Computed values

According to B3LYP, Rh2VSn (I4/mmm) (remark: in its own antiferromagnetic order) has a net magnetic moment of 0.0 μB/atom. According to HSEsol, LuCo3 (R-3m) has a net magnetic moment of 1.1 μB/atom. At the r²SCAN+D3 level, D022 vanadium trialuminide shows a net magnetic moment of 0.0 μB/atom. At the DFT-PBE level, Cu2CoSnS4 (I-42m) (remark: in its own antiferromagnetic order) shows a net magnetic moment of 0.0 μB/atom. At the r²SCAN+rVV10 level, orthorhombic Gd4GaSbS9 (Aea2, no. 41) (remark: in its own antiferromagnetic order) shows a net magnetic moment of 0.0 μB/atom. At the DFT-PBEsol level, triclinic CuSO4·5H2O (P-1, no. 2) shows a net magnetic moment of 0.0 μB/atom. At the r²SCAN0 level, gadolinium aluminate perovskite (remark: in its own antiferromagnetic order) shows a net magnetic moment of 0.0 μB/atom. According to HSE06+D3, clinopyroxene CaFeSi2O6 has a net magnetic moment of 0.4 μB/atom. At the r²SCANh level, C15 NbCo2 (Fd-3m) shows a net magnetic moment of 1.1 μB/atom. According to DFT-PBEsol, inverse spinel magnesium ferrite (Imma, no. 74) has a net magnetic moment of 0.0 μB/atom. As measured, MgFe2O4 (spinel, Fd-3m) has a saturation moment per atom of 0.157 μB (0 K). At the BEEF-vdW level, Ti3GeC2 MAX phase shows a net magnetic moment of 0.0 μB/atom. According to r²SCAN0, C15 ZrCr2 (Fd-3m, no. 227) has a net magnetic moment of 0.1 μB/atom. According to PBE0, hexagonal Gd5Si3 (P6_3/mcm, no. 193) has a net magnetic moment of 4.8 μB/atom. According to HSEsol, C14 HfMn2 (remark: in its own antiferromagnetic order) has a net magnetic moment of 0.0 μB/atom. At the revPBE+D3 level, inverse spinel cobalt ferrite (Imma, no. 74) (remark: D3 may have made this false) shows a net magnetic moment of 0.4 μB/atom. When CoFe2O4 (inverse spinel, Fd-3m) is measured, the saturation moment per atom is 0.529 μB (extrapolated to 0 K). At the DFT-PBE level, szomolnokite (FeSO4·H2O) (remark: in its own antiferromagnetic order) shows a net magnetic moment of 0.0 μB/atom. At the MS2 level, monoclinic copper oxysulfate (C2/m, no. 12) shows a net magnetic moment of 0.0 μB/atom. Experiment gives CuS0.5O2.5 (alloy, C2/m) a saturation moment per atom of 0.0575 μB (along b, 1.5 K, neutron diffraction). According to RPBE, triclinic copper tungstate (remark: it relaxed far from the starting structure; in its own antiferromagnetic order) has a net magnetic moment of 0.0 μB/atom. According to r²SCAN+D4, CsGdHgSe3 (Cmcm) (remark: in its own antiferromagnetic order) has a net magnetic moment of 0.0 μB/atom. At the DFT (LDA) level, tetragonal V5Ge3 (I4/mcm, no. 140) shows a net magnetic moment of 0.0 μB/atom. At the DFT-PBEsol level, iseite (Mn2Mo3O8) shows a net magnetic moment of 0.0 μB/atom. According to PBE+D3, LaNiO2 (P4/mmm) (remark: in its own antiferromagnetic order) has a net magnetic moment of 0.0 μB/atom. According to DFT-PBE, orthorhombic potassium ferrite (Pbca, no. 61) (remark: in its own antiferromagnetic order) has a net magnetic moment of 0.0 μB/atom. According to HSE06+D3, CrSi (P213) has a net magnetic moment of 0.3 μB/atom.